{"compound": "TaW5Mo2", "space_group": "Pm", "system": "Va_W^× (next to 2 Mo, 2 Ta and 4 W), 32-atom cell", "method": "DFT (r2SCAN)", "density of states within about 0.4 eV of the Fermi level [states/eV per atom]": 0.502}
{"compound": "In3GaS4", "system": "2D sheet", "method": "DFT (LDA)", "remark": "doubtful", "ionization energy [eV]": 6.38}
{"compound": "TiNbRu2", "space_group": "Fm-3m", "system": "Mo_Ti, 25% Mo", "method": "DFT-PBEsol", "remark": "doubtful", "density of states within about 0.4 eV of the Fermi level [states/eV per atom]": 1.063}
{"compound": "C54-titanium disilicide", "system": "(0 1 0) facet, 6.2 Å film", "method": "DFT-PBE", "density of states within about 0.2 eV of the Fermi level [states/eV per atom]": 0.610}
{"compound": "MgZnSe2", "space_group": "R3m", "method": "PET-OMAD-S (machine-learned potential)", "volume [Å³/atom]": 24.2}
{"compound": "pyrite-type ruthenium(IV) oxide", "method": "DFT (r2SCAN)", "computed band gap [eV]": 0.00, "observed": "RuO2 (P42/mnm): band gap 0 eV (a metal, no gap)"}
{"compound": "Mg3Zn2O5", "space_group": "Immm", "system": "(001) surface, 22.5 Å film", "method": "DFT (r2SCAN)", "remark": "doubtful: it includes the strain energy of another functional's geometry", "surface energy [J/m2]": 2.36}
{"compound": "Mg5ZnO6", "space_group": "C2/m", "system": "Va_Mg^× (site 3 of 3), 24-atom cell, from the pure elements", "method": "DFT-PBEsol", "remark": "doubtful: it includes the strain energy of another functional's geometry", "formation energy [eV]": 8.27}